Calculated properties

## tetragonal Ga2LaPdZn [I-4m2, no. 119]
PBEsol results
volume: 19.1 Å³ per atom

## tetragonal Al5PdRh4(110) surface [P4/mmm, no. 123], film 8.3 angstroms in thickness
SevenNet-0 (machine-learned potential) results
surface energy: 1.62 J/m²

## cubic BaRu4Sb12 [Im-3, no. 204], nickel atom occupying a ruthenium lattice site, site fraction 1/8
PBEsol results
density of states within about 0.4 eV of the Fermi level: 0.450 states/eV per atom

## RbICl [P-1], Cs substituting for Rb, 1 in 10
TPSSh results
calculated widest gap near the Fermi level: 2.836 eV
calculated gap between filled and empty levels: 2.836 eV

## trigonal CHfNZr [P3m1, no. 156], phosphorus atom occupying a carbon lattice site (site 1 of 3), 16.7% P-doped
r2SCAN+SOC results
density of states within about 0.4 eV of the Fermi level: 0.241 states/eV per atom

## hexagonal Ag3InZn3 [P63/m, no. 176], neutral indium-on-zinc antisite defect, 28 atoms per supercell, pure elements as reference
HSE06 results
remark: doubtful: it includes the strain energy of another functional's geometry
formation energy: 0.38 eV

## Ca2IrRh3 [R-3m], neutral Rh vacancy, 24-atom cell
optB88-vdW results
remark: doubtful: the average over energy may be far from the value at the Fermi level itself, and can even change the other way
density of states within about 0.4 eV of the Fermi level: 0.970 states/eV per atom

## hexagonal CoIn8(10-10) surface [P-62m, no. 189], film 6.7 angstroms in thickness
PBEsol results
work function: 4.32 eV

## orthorhombic Hf3In6Rh4Sc3 [Amm2, no. 38]
PET-OMat-S (machine-learned potential) results
volume: 20.0 Å³ per atom

## monoclinic Pd8Sr3Y [Cm, no. 8], neutral strontium monovacancy (next to 12 Pd, 3 Sr and 1 Y), 36-atom supercell
EV93 results
density of states within about 0.4 eV of the Fermi level: 0.491 states/eV per atom

## tetragonal AgHf3Mn2(110) surface [P4/mmm, no. 123], film 8.8 angstroms in thickness
WC results
work function: 3.78 eV

## C15 Co2Nb, cadmium atom occupying a niobium lattice site, site fraction 1/8
HSEsol results
density of states within about 0.4 eV of the Fermi level: 0.488 states/eV per atom
spin polarisation near the Fermi level: -4.04 %
net spin moment of the cell: 35.85 μB
largest spin moment on one atom: 2.202 μB

## monoclinic GeO8SnZn4 [C2/m, no. 12], neutral zinc monovacancy (6-fold site), 28 atoms per supercell, pure elements as reference
PBEsol results
formation energy: 5.39 eV

## modified-fluorite O2Ru, phosphorus atom occupying a ruthenium lattice site, site fraction 1/8
r2SCAN results
density of states within about 0.4 eV of the Fermi level: 0.586 states/eV per atom

## monoclinic Ga2Te5 [C2/m, no. 12]
rVV10 results
volume: 33.0 Å³ per atom

## trigonal Bi2Pb2Se5 [P-3m1, no. 164], indium atom occupying a lead lattice site, site fraction 1/8
HLE17 results
net spin moment of the cell: 0.987 μB
largest spin moment on one atom: 0.225 μB

## tetragonal As3Ca2MnNi4 [P-4m2, no. 115]
r2SCAN results
remark: not the ground state
lattice constant a: 4.004 Å
lattice constant c: 9.945 Å

## orthorhombic CaP4Sr2(010) surface [Fdd2, no. 43], film 12.8 angstroms in thickness
PBEsol results
electron affinity: 2.41 eV

## NiAgAl3 [I4mm], Zn substituting for Al (next to 4 Ag and 8 Al), 1 in 15
LDA results
density of states within about 0.4 eV of the Fermi level: 0.395 states/eV per atom

## tetragonal Ti2W(110) surface [I4/mmm, no. 139], film 9.0 angstroms in thickness
HSE06 results
work function: 4.71 eV

## hexagonal Fe3Hf2Sn [P63/mmc, no. 194]
PBEsol results
formation energy: -0.34 eV per atom

## hexagonal InNi6Sb [P-6m2, no. 187]
r2SCAN+rVV10 results
density of states within about 0.4 eV of the Fermi level: 0.857 states/eV per atom

## trigonal C2HfS2Sc3(11-20) surface [P3m1, no. 156], film 8.5 angstroms in thickness
r2SCAN+D3(BJ)+SOC results
density of states within about 0.2 eV of the Fermi level: 0.252 states/eV per atom

## orthorhombic Ti3W4(010) surface [Fmm2, no. 42], film 11.3 angstroms in thickness
AM05 results
work function: 4.12 eV

## hexagonal AuC2Hf4S [P-6m2, no. 187]
MS-B86bl results
density of states within about 0.4 eV of the Fermi level: 0.410 states/eV per atom

## trigonal CHf6N [P-31c, no. 163], neutral hydrogen in an interstitial position, 32 atoms per supercell, pure elements as reference
vdW-DF3-opt2 results
remark: doubtful: it includes the strain energy of another functional's geometry
formation energy: -0.77 eV

## tetradymite-type Bi2Se2Te
r2SCAN+rVV10 results
lattice constant a: 4.236 Å
lattice constant c: 29.81 Å
lab value: a = 4.218, c = 29.24 Å (tetradymite type)

## lithium-intercalated graphite (C6Li)
WC results
density of states within about 0.2 eV of the Fermi level: 0.161 states/eV per atom

## GaBP2 [P3m1]
r2SCAN results
hole mass (harmonic mean over directions): 0.331 m_e

## ilmenite-type O3SnZn, zirconium atom occupying a zinc lattice site, site fraction 1/8
HLE16 results
calculated widest gap near the Fermi level: 1.958 eV
calculated gap between filled and empty levels: 1.101 eV
lab value: undoped O3SnZn (R-3): band gap = 3.7 eV (powder, optical absorption)

## Zr6GaBi2 [P-62m], neutral Zr vacancy (12-fold site), 27-atom cell, from the pure elements
HSE06 results
remark: doubtful: it includes the strain energy of another functional's geometry
formation energy: 2.94 eV

## tetragonal Ge2LaPdSi(100) surface [I4mm, no. 107], film 11.1 angstroms in thickness
r2SCAN results
mean distance to the nearest neighbour: 2.602 Å
distance between the film's outermost nuclei: 9.266 Å
shortest distance between two atoms: 2.381 Å